Computed values

As measured, SnF2 (P212121) has a volume of 18.11 Å³/atom (diffraction). According to PET-MAD-S 1.6 (machine-learned potential), tetragonal stannous fluoride has a volume of 18 Å³ per atom.

According to PBE, TiTaSiGe (Pmmn) has a volume of 16 Å³ per atom.

Experiment gives SrTiO3 (Pm-3m) a volume of 11.91 Å³/atom (diffraction). At the rigid-ion Morse (force field) level, cubic strontium titanate shows a volume of 12 Å³ per atom.

At the r2SCAN level, ordered PdSi0.5Ge0.5 (Pmc21) shows a volume of 15 Å³ per atom.

At the rev-vdW-DF2 level, In5GaSe4S2 (Cm) shows a volume of 28 Å³ per atom.

At the MACE-MPA-0 (machine-learned potential) level, InAlS3 (R32) shows a volume of 20 Å³ per atom.

According to LDA, hexagonal Pd2Ge (P-62m) has a volume of 14 Å³ per atom.

According to SevenNet-l3i5 (machine-learned potential), NiAg3 (P4/mmm) (remark: doubtful: it relaxed to a cell whose proportions differ from the given one's by over 8%) has a volume of 16 Å³ per atom.

According to MACE-MPA-0 (machine-learned potential), HfZrZn (I4mm) has a volume of 20 Å³ per atom.

At the PBE level, Na2LiSn (P63/mmc) shows a volume of 28 Å³ per atom.

At the PBEsol level, RbSmTe2 (R-3m) shows a volume of 38 Å³ per atom.

In experiments on YIn3 (Pm-3m), the volume is 24.33 Å³/atom (diffraction). According to PBE, L12 YIn3 has a volume of 25 Å³ per atom.

Experimentally, Zr2Au (I4/mmm) has a volume of 20.52 Å³/atom (diffraction). According to PET-MAD-S 1.6 (machine-learned potential), Zr2Au (I4/mmm) (remark: doubtful: it relaxed to a cell whose proportions differ from the given one's by over 8%) has a volume of 21 Å³ per atom.

At the SevenNet-l3i5 (machine-learned potential) level, Li2BiSbO6 (R3) shows a volume of 12 Å³ per atom.

In the lab, LaScO3 (Pnma) shows a volume of 13.31 Å³/atom (diffraction). According to PBEsol, lanthanum scandate (LaScO3) (P63/mmc) has a volume of 15 Å³ per atom.

According to PBE, Mg3ZnO4 (I4/mmm) has a volume of 10 Å³ per atom.

According to PET-OMAD-S (machine-learned potential), TiPdSi2 (Pmn21) has a volume of 14 Å³ per atom.

When ZnSe (F-43m) is measured, the volume is 22.76 Å³/atom (diffraction). According to PBE, cubic zinc selenide has a volume of 24 Å³ per atom.

According to PBEsol, ordered Hf0.5Zr0.5O2 (Pmmn) has a volume of 11 Å³ per atom.

At the PET-OMat-S (machine-learned potential) level, VNbO4 (F222) shows a volume of 13 Å³ per atom.

Experimentally, Ir (Fm-3m) has a volume of 14.15 Å³/atom (diffraction). At the r2SCAN level, face-centered cubic iridium shows a volume of 14 Å³ per atom.

According to SevenNet-l3i5 (machine-learned potential), ordered Sr0.2Ca0.8S (R-3m) has a volume of 24 Å³ per atom.

According to PBEsol, Ga3AsP2 (Cmc21) has a volume of 21 Å³ per atom.

According to PBE, Ti2TaWCo8 (P3m1) has a volume of 12 Å³ per atom.

According to PBE, Ge2BiSbSe5 (Cm) has a volume of 28 Å³ per atom.

According to PET-OMAD-S (machine-learned potential), Pb6Te2SSe3 (Cm) has a volume of 30 Å³ per atom.

Measurements on CaRuO3 (Pnma) find a volume of 11.29 Å³/atom (diffraction). At the PBEsol level, calcium ruthenium trioxide (CaRuO3) (I4/mcm) shows a volume of 11 Å³ per atom.

According to PBEsol, Rb2ClF (P4/mmm) has a volume of 30 Å³ per atom.

Measurements on GaSe (P63/mmc) find a volume of 24.13 Å³/atom (diffraction). At the r²SCAN+D4 level, gamma-GaSe (R3m) shows a volume of 25 Å³ per atom.

According to PET-OMAD-S (machine-learned potential), Sc2Al (P63/mmc) has a volume of 21 Å³ per atom.

According to MACE-MPA-0 (machine-learned potential), IrRh2 (P-3m1) has a volume of 14 Å³ per atom.

According to PBE, aluminum phosphide (AlP) (R-3m) has a volume of 22 Å³ per atom.